formula, symmetry, case, measured, theory, remark, result
HfWGe2Si2, C2, -, -, r2SCAN meta-GGA, -, density 9.961 g cm⁻³; ⟨dNN⟩ 2.559 Å; lattice constant a 4.869 Å; lattice constant b 8.906 Å; cell length c 4.963 Å; conventional unit cell angle β 119.2 °
ordered Hg0.5Zn0.5S, P3m1, -, -, Stillinger-Weber (force field), -, bulk modulus B0 85 GPa
La4Y2O9, C2/m, -0.8% biaxial strain in the (001) plane, -, PET-OMAD-S (machine-learned potential), doubtful: it relaxed to a cell whose proportions differ from the given one's by over 8%, elastic strain energy 1.336 meV/atom; mean in-plane stress σ∥ (positive = tensile) -1.694 GPa
In5GaS6, -, "sheet, on the lattice of In5GaSe6", -, HSE06@PBE, doubtful, electron affinity χ 4.6 eV
Pb3Sn intermetallic, C2/m, -, -, WC, -, lowest optical phonon frequency at Γ (imaginary shown as negative) 23.24 cm⁻¹
copper scandium oxide, P63/mmc, lattice fixed to that of CuGaO2, "unstrained CuScO2 (3-layer polytype, R-3m): optical gap = 3.88 eV (powder, UV-vis absorption spectra)", r2SCANh, -, calculated direct band gap 3.163 eV
ordered Cd0.75Zn0.25S, Cm, -2.4% uniaxial strain parallel to [100], -, Stillinger-Weber (force field), -, volume per atom 23 Å^3/atom
Hf4S5Se2Te, Cm, -, -, PET-OMat-S (machine-learned potential), -, "arithmetic mean of the Voigt and Reuss shear moduli 25.52 GPa; Young's modulus (Voigt–Reuss–Hill average) 63.62 GPa; polycrystalline Poisson's ratio ν (Hill average) 0.247; speed of sound (longitudinal, polycrystalline) 3.449 km s⁻¹; shear sound speed (polycrystalline) 2.000 km s⁻¹; Debye temperature from elastic constants 225.5 K"
hafnium niobium nitride (Hf2Nb3N5), R-3m, -, -, PW91, doubtful, density of states within about 0.2 eV of the Fermi energy 0.395 states/eV per atom
TaNbO4, I41md, -, -, r2SCAN meta-GGA, doubtful: it includes the strain energy of another functional's geometry, ΔEf -2.7 eV atom⁻¹
ordered Sn0.25Si0.25Ge0.5, R3m, -, -, PET-OMAD-S (machine-learned potential), -, volume per atom 25 Å^3/atom
SiO2, P6422, -1.6% biaxial strain in the (0001) plane, -, GGA-PBEsol, -, elastic strain energy 3.348 meV/atom; mean in-plane stress σ∥ (positive = tensile) -2.237 GPa
baddeleyite-type TiO2, P21/c, -, "TiO2 (anatase, I41/amd): hole mass = 0.8 m_e", GGA-PBEsol, doubtful, harmonic average of the effective mass of holes over crystal directions 2.502 m0
NaPF6, R-3, -, -, SevenNet-0 (machine-learned potential), without LO-TO splitting, highest optical phonon frequency at Γ 759 cm⁻¹
rhombohedral lithium manganese(III) oxide, R-3m, -, "LiMnO2 (Pmmn): ordered moment = 3.69 μB (for Mn, at 11 K, by neutron diffraction, on a powder)", GGA-PBE, not the ground state, density of states within about 0.2 eV of the Fermi energy 0.708 states/eV per atom; mean Fermi speed 1.425 10⁵ m/s; spin polarization near EF 92.84 %; largest local magnetic moment (spin contribution) 3.685 μB
GdFe4Zn4Al4 intermetallic, I4/mmm, -, -, PBE+U, -, lattice constant a 8.774 Å; cell length c 4.989 Å